Calculated properties

With DFT-HSE06, we obtain for Cs2BaCdSb2 in #26 a theoretical direct gap E_g^dir of 0.85 eV.
With DFT-HSE06, we obtain for TlBiPo2 in #227 a theoretical direct gap E_g^dir of 0.38 eV.
In experiments on TaON (C2/m), the smallest direct gap is 2.59 eV (powder, optical). With DFT-HSE06, we obtain for TaON in #166 a theoretical direct gap E_g^dir of 2.78 eV.
Calculations on Rb3LaF6 in #132 with DFT-HSE06 yield a theoretical direct gap E_g^dir of 7.02 eV.
Calculations on NaScTi2O6 in #146 with DFT-HSE06 yield a theoretical direct gap E_g^dir of 5.23 eV.
Calculations on NaBa2ReO6 in Fm-3m with DFT-r2SCAN yield a theoretical direct gap E_g^dir of 2.39 eV.
With DFT-HSE06, we obtain for Bi3O4I in #123 a theoretical direct gap E_g^dir of 2.75 eV.
With DFT-r2SCAN, we obtain for yavapaiite-type BaMo(PO4)2 a theoretical direct gap E_g^dir of 0.69 eV.
Calculations on PBr3 in #62 with r2SCAN+rVV10 yield a theoretical direct gap E_g^dir of 3.43 eV.
With r2SCAN+U, we obtain for Sc2V2O7 in #12 a theoretical direct gap E_g^dir of 0.83 eV.
Experimentally, CsLuO2 (phase not stated) has a density of 7.8 g/cm³. Calculations on CsLuO2 in P63/mmc with DFT-HSE06 yield a theoretical direct gap E_g^dir of 4.44 eV, a theoretical density of 7.97 g/cc and an energy above the convex hull of competing phases of 12 meV atom⁻¹.
Calculations on LuBi2Se4Cl in #12 with DFT-HSE06 yield a theoretical direct gap E_g^dir of 2.40 eV.